Calculated properties

monoclinic Zn2ScPd2 in C2/m / HSE06 / volume 16.1 Å³ per atom
Ba10SrLa in I4/mmm / MACE-MPA-0 (machine-learned potential) / volume 58.5 Å³ per atom
rhombohedral Ga4AlN2As3 in R3m / PBEsol / volume 17.8 Å³ per atom
NbPd2 in Cmcm / MACE-MPA-0 (machine-learned potential) / volume 16.4 Å³ per atom
rhombohedral ZnMg3S3Se in R3m, +1% biaxial strain in the (11-20) plane / r²SCAN / volume 23.0 Å³ per atom
211 MAX phase vanadium aluminum carbide, +4.5% uniaxial strain along [1-100] / PBEsol / volume 12.0 Å³ per atom
hexagonal Ti4GaSn in P-6m2 / optB86b-vdW / volume 17.0 Å³ per atom
LiZn2InO4 in I-42m / optB88-vdW / volume 12.8 Å³ per atom
B19 MoRh, +1.2% uniaxial strain along [010] / WC / volume 14.5 Å³ per atom
monoclinic Y4PSbBi2 in P2/m / PBEsol / volume 27.7 Å³ per atom
tetragonal Na3TaSe4 in I-42m / PBEsol / volume 31.8 Å³ per atom
hexagonal Ti4AlAsN2 in P-6m2 / HISS / volume 12.7 Å³ per atom
tetragonal YOs2Al2B in P4/mmm / PBEsol / volume 15.7 Å³ per atom
half-Heusler TiPtGe in F-43m, at 6 GPa / PET-OMat-S (machine-learned potential) / volume 17.3 Å³ per atom
tetragonal Hf2MoRu in P4/mmm / PBEsol / volume 17.1 Å³ per atom
tetragonal Sc3Ru2Pt in P4/mmm / LDA / volume 15.9 Å³ per atom
C15 HfV2 / HSE06 / volume 16.0 Å³ per atom [lab value: volume = 16.80 Å³/atom (diffraction)]
RbPtO6I in P312 / MACE-MPA-0 (machine-learned potential) / volume 17.2 Å³ per atom
tetragonal W3Cr5 in P4/mmm / MACE-MPA-0 (machine-learned potential) / volume 13.5 Å³ per atom
orthorhombic NiCuAl in Cmcm, -1.2% biaxial strain in the (010) plane / HSE06 / volume 11.7 Å³ per atom
cubic SrZn2In in F-43m / PBEsol / volume 22.2 Å³ per atom
trigonal In4Ga2As3Sb3 in P3m1, -1% uniaxial strain along [1-100] / HISS / volume 29.2 Å³ per atom
BiSbO4 in I41/a / PBEsol / volume 13.5 Å³ per atom [lab value: BiSbO4 (C2/c): volume = 12.86 Å³/atom (293 K, diffraction)]
trigonal YScCS in P-3m1 / PET-MAD-S 1.6 (machine-learned potential) / volume 17.3 Å³ per atom